Benchmark for C28H20F4N6 (P21/m)

Band gap. Calculations give 0.00 eV with rVV10. Experiment gives 0.81 eV (optical gap, optical charge-transfer band).

Volume. Calculations give 10.02 Å³/atom with rVV10, 10.07 Å³/atom with PET-OMAD-S+D3(BJ) (machine-learned potential) and 9.405 Å³/atom with LDA. Measurements give 10.41 Å³/atom (300 K, diffraction), 10.30 Å³/atom (200 K, diffraction) and 10.27 Å³/atom (150 K, diffraction).